First-principles data

CoPO4 in Pnma | HISS (remark: not the ground state) | calculated largest energy gap near the Fermi level: 3.713 eV | calculated energy of the lowest unoccupied state relative to the highest occupied state: 3.713 eV | maximum local spin moment: 3.240 μ_B; vs lab value: ordered moment 3.1 μB (for Co, neutron powder diffraction)
tin platinum germanide SnPtGe in F4̄3m | r²SCAN+SOC | mean atomic volume: 20.4 Å^3/atom
yttrium hafnium nitride Y₂HfN₃ in I4/mmm, neutral vacancy on the nitrogen sublattice (V_N) (next to 4 Hf and 2 Y), 30-atom supercell | r2SCAN meta-GGA | average outward relaxation of the first-neighbor shell around the defect: 0.088 Å | greatest distance moved by any host atom: 0.157 Å
Ca2CuO3 in Immm | MS-B86bl | average DOS within approximately ±0.4 eV of the Fermi level: 0.126 states/eV per atom
Ni₅Cu intermetallic in P4/mmm, (110) slab, d_slab = 5.2 Å | HSE06 hybrid DFT (remark: doubtful: the cells may be in different spin or electronic states, so their differences needn't come from the stated change) | magnetization M: 0.75 μB/atom
FeCoNi intermetallic in Pnma, (001) slab, d_slab = 7.4 Å | r2SCAN meta-GGA | surface energy σ: 2.16 J/m2
Y6CoSb2 in P-62m | SOGGA11 | average DOS within approximately ±0.4 eV of the Fermi level: 1.201 states/eV per atom
Bi2Sb2STe5, sheet | GGA-PBEsol | calculated largest energy gap near the Fermi level: 0.606 eV | calculated energy of the lowest unoccupied state relative to the highest occupied state: 0.606 eV
barium gallium silicide Ba₅Ga₅Si in P6̄m2, neutral vacancy on the gallium sublattice (V_Ga) (4-fold site), 33 atoms per supercell, pure elements as reference | HSE06 hybrid DFT (remark: doubtful: it includes the strain energy of another functional's geometry) | formation energy: 1.56 eV
iron gallium sulfide Fe₂Ga₂S₅, aluminum-on-iron substitution (Al_Fe) in a sheet, site fraction 1/8 | GGA-PBEsol (remark: not the ground state; doubtful) | work function Φ: 4.16 eV
iron cobalt nickel boride FeCoNiB₃ in Cm, neutral vacancy on the nickel sublattice (V_Ni) (site 2 of 2), 36-atom supercell | N12 | average DOS within approximately ±0.4 eV of the Fermi level: 0.513 states/eV per atom | spin polarization near EF: -6.53 % | M_tot per cell: 4.526 μ_B | maximum local spin moment: 1.006 μ_B
VMo₄ intermetallic in R3̄m, zirconium-on-vanadium substitution (Zr_V), site fraction 1/7 | PET-MAD-S 1.6 (machine-learned potential) | ΔE_sub: 0.56 eV
NaAuBr2 in R-3m | GGA-PBEsol | electron effective mass: 0.43 m_e
zirconium oxide Zr₃O in P6₃22, hydrogen-on-oxygen substitution (H_O), site fraction 1/6 | GGA-PBEsol | ΔE_sub: 5.28 eV
scandium palladium antimonide ScPd₆Sb in P4/mmm, gallium-on-antimony substitution (Ga_Sb), site fraction 1/4 | GGA-PBEsol | ΔE_sub: -0.34 eV
zirconium disilicide in P2₁/m | r2SCAN meta-GGA | average DOS within approximately ±0.4 eV of the Fermi level: 0.268 states/eV per atom | G_VRH: 99.25 GPa | aggregate Young's modulus Y (VRH): 237.2 GPa | VRH Poisson's ratio: 0.195 | longitudinal wave speed cL in a polycrystal: 7.332 km s⁻¹ | shear sound speed (polycrystalline): 4.514 km s⁻¹; vs lab value: ZrSi2 (Cmcm): Young's modulus 268 GPa (293 K), Poisson's ratio 0.22
C15 TaCo₂ | r2SCAN meta-GGA | average DOS within approximately ±0.4 eV of the Fermi level: 1.001 states/eV per atom | spin polarization near EF: 5.95 % | maximum local spin moment: 1.501 μ_B
NbPdGa intermetallic in I4mm | HSE06 hybrid DFT (remark: doubtful: it includes the strain energy of another functional's geometry) | E_f: -0.58 eV/atom
BaMgAsH in P3m1, germanium-on-arsenic substitution (Ge_As), site fraction 1/9 | r²SCAN+D3(BJ) | ΔE_sub: 2.26 eV
Cu₃NiAl₆ intermetallic in Amm2 | MACE-MPA-0 (machine-learned potential) | highest Γ-point phonon frequency of the simulation cell: 319.4 cm^-1
In₂PSb in P3̄m1, neutral vacancy on the phosphorus sublattice (V_P) (site 1 of 2), 36-atom supercell | v2-sregTM | average DOS within approximately ±0.4 eV of the Fermi level: 0.408 states/eV per atom
palladium silicide Pd₄Si, (101) film, slab thickness of about 9 Å | vdW-DF2 | work function Φ: 5.20 eV
neodymium nickel antimonide NdNi₂Sb₂ in P4/nmm, (100) slab, d_slab = 4.4 Å | PBEsol+DMFT | largest persistent d-electron local moment in the paramagnet: 0.079 μ_B | maximum equal-time d-shell moment: 0.995 μ_B | quasiparticle mass renormalization: 1.257
Ge₂Si₁₃C in Cm, neutral vacancy on the silicon sublattice (V_Si) (site 2 of 13), 32 atoms per supercell, pure elements as reference | HSE06 hybrid DFT (remark: doubtful: it includes the strain energy of another functional's geometry) | formation energy: 2.68 eV